DFT results

Crystal; Symmetry; System; Functional; Remark; Result; measured
PdNi5; P-6m2; -; SevenNet-l3i5 (machine-learned potential); -; stiffness matrix element C44 58.86 GPa; -
GaAlO₃; #4; +1.5% uniaxial strain along [100], other dimensions held; PBEsol; -; "energy relative to the unstrained structure 0.857 meV atom⁻¹; axial stress under uniaxial loading (tensile positive) 1.656 GPa"; -
copper germanide; #187; +1.5% biaxial strain in the (0001) plane; LAK; -; "DOS within ~0.2 eV of EF 0.268 states/eV per atom; Fermi velocity averaged over the Fermi surface 10.11 10⁵ m/s"; -
Cu15Al4; P4/mmm; -2% biaxial strain in the (001) plane; r²SCAN; -; "DOS within ~0.4 eV of EF 0.293 states/eV per atom; mean in-plane stress σ∥ (positive = tensile) -3.523 GPa"; -
Co2GaAl; P4/mmm; -; PBEsol; -; softest optical mode frequency at q = 0 (negative if unstable) 195.2 cm^-1; -
titanium orthosilicate; #65; +0.75% biaxial strain in the (001) plane; LDA; -; calculated band gap 1.04 eV; -
anatase-type zirconium oxide; -; -; r²SCAN; -; "softest optical mode frequency at q = 0 (negative if unstable) 137.3 cm^-1; average ε∞ 4.122; zero-frequency electronic refractive index (directional average) 2.030; birefringence (ne − no) -0.037"; "ZrO2 (baddeleyite, P21/c): size of the birefringence 0.07 (single crystal, at 589 nm); ZrO2 (phase not stated): electronic permittivity 4.8 (from refractive index squared), refractive index 2.13"
HfTiSiGeO₈; #44; -; SevenNet-0 (machine-learned potential); -; softest optical mode frequency at q = 0 (negative if unstable) 79.58 cm^-1; -
alpha-germanium monoselenide; -; -4.5% uniaxial strain along [001]; rev-vdW-DF2; -; volume per atom 23.3 Å3/atom; unstrained GeSe (Pnma): volume 22.91 Å³/atom (diffraction)
GeV₄C₄Sn; #44; -; PBEsol; -; formation energy from the elements 0.46 eV/atom; -
Co₃PtGeSi₃; #146; +1.2% biaxial strain in the (0001) plane; PBE; -; lattice strain perpendicular to the (0001) planes -1.008 %; -
Zn₃CSe; #47; -; MACE-MPA-0 (machine-learned potential); -; K0 52 GPa; -
LuYAl₂O₆; #155; -; MACE-MPA-0 (machine-learned potential); without LO-TO splitting; highest phonon wavenumber at q = 0 (without LO–TO splitting) 754 cm^-1; -
PdNi₇; #12; -; LDA; -; "DOS within ~0.2 eV of EF 1.708 states/eV per atom; spin polarisation in the vicinity of the Fermi level -77.75 %; largest on-site spin moment 0.649 Bohr magnetons"; -
InBAsSb; #25; -; PET-OMat-S (machine-learned potential); -; formation energy from the elements 0.27 eV/atom; -
iron monoantimonide; #194; spins ferromagnetic; BLYP; -; total magnetic moment per atom 0.98 μB per atom; -